DFT results

[r²SCAN+rVV10] disilyl telluride in No. 2: volume = 15.4 Å³/atom
[r²SCAN+rVV10] aluminium oxychloride in No. 59: net moment = 0.00 μB/atom
[r²SCAN+rVV10] Rb2AuBi in Cmcm: volume = 38.4 Å³/atom
[r²SCAN+rVV10] spinel LiV₂O₄: largest atomic moment = 1.16 μB, magnetisation = 0.51 T, size of the spin polarisation at Fermi level = 98 %, lead of parallel spins over the best other order = 6 meV per magnetic atom
[DD-RSH-CAM with spin-orbit coupling] ordered CaMg₁.₅Cd₀.₅N₂ in No. 156: theoretical band gap = 2.14 eV
[DFT-r2SCAN] Na₂AgSbS₄ in No. 121: net moment = 0.00 μB/atom
[G0W0 with the Wannier-Mott model (from r²SCAN)] BiAlO₃ in No. 8 (remark: estimated for the indirect exciton, with the direct one at 3.99 eV, and with the binding by the Wannier-Mott model): theoretical optical gap by G0W0 and the Bethe-Salpeter equation = 3.43 eV
[r²SCAN+rVV10] KIn₃Br₄ in No. 160: theoretical band gap = 1.75 eV
[DFT-PBE] U₅Sb₃Te in No. 193: net moment = 1.60 μB/atom
[DFT-r2SCAN] Ca₄BiBr₅ in No. 12: theoretical band gap = 1.48 eV
[r²SCAN+rVV10] CsK₂P in No. 225: energy of formation = -0.36 eV/atom
[DFT-r2SCAN] BeGa₂S₄ in No. 121: energy of formation = -0.95 eV/atom
[DFT-r2SCAN] CaMg2F6 in I4/mmm: net moment = 0.00 μB/atom
[DFT-r2SCAN] Gd₆GaSn in No. 225: net moment = 5.89 μB/atom
[DFT-PBE] Zr2S3 in P6322: energy of formation = -1.61 eV/atom
[DFT-r2SCAN] LaMgBeH₇ in No. 8: volume = 10.1 Å³/atom
[DFT-HSE06] RbH2SI in Pmma: theoretical least direct gap = 4.83 eV
[r²SCAN+rVV10] Pb₂MnNbO₆ in No. 14: net moment = 0.00 μB/atom
[DFT-PBE] Y2Cu3Be4 in R-3m: theoretical band gap = 0.00 eV
[DFT-r2SCAN] MnPtSi in No. 62: net moment = 1.17 μB/atom; vs experiment: saturation moment per atom = 1 μB (orthorhombic TiNiSi-type, in a saturating field, 2 K, pulsed-field magnetisation up to 600 kOe)
[r²SCAN+U+rVV10] MgMnBrCl₃ in No. 9: energy of formation = -1.76 eV/atom
[r²SCAN+U] Li₂Fe₄O₇ in No. 5: theoretical least direct gap = 3.15 eV
[DFT-r2SCAN] titanium monohydride in No. 166 (remark: the magnetic order is undecided): largest atomic moment = 0.16 μB, magnetisation = 0.17 T, size of the spin polarisation at Fermi level = 16 %, lead of parallel spins over the best other order = 0.0 meV per magnetic atom
[DFT-r2SCAN] BaSmBi in No. 139 (remark: 4f moments left out): net moment = 0.26 μB/atom
[DFT-HSE06] Ba₂ThHfO₆ in No. 12: volume = 16.3 Å³/atom
[DFT-r2SCAN] chromium vanadate in No. 9: net moment = 0.50 μB/atom
[HSEsol] wurtzite indium antimonide in No. 186: net moment = 0.00 μB/atom
[PBEsol, at 300 K with vibrations] HfZrN3 in C2/m: volume at 300 K with vibrations by PBEsol = 11.68 Å³ per atom
[DFT-r2SCAN] TiNiGa in No. 194: energy of formation = -0.55 eV/atom
[DFT-r2SCAN] vanadium monoxide in No. 63: volume = 9.8 Å³/atom; vs experiment: VO (Fm-3m): volume = 8.57 Å³/atom (diffraction)
[r²SCAN+rVV10] Cu₃Hg₂S₂Cl₃ in No. 12: volume = 21.1 Å³/atom
[DFT-r2SCAN] AlTaN₂ in No. 194: volume = 9.4 Å³/atom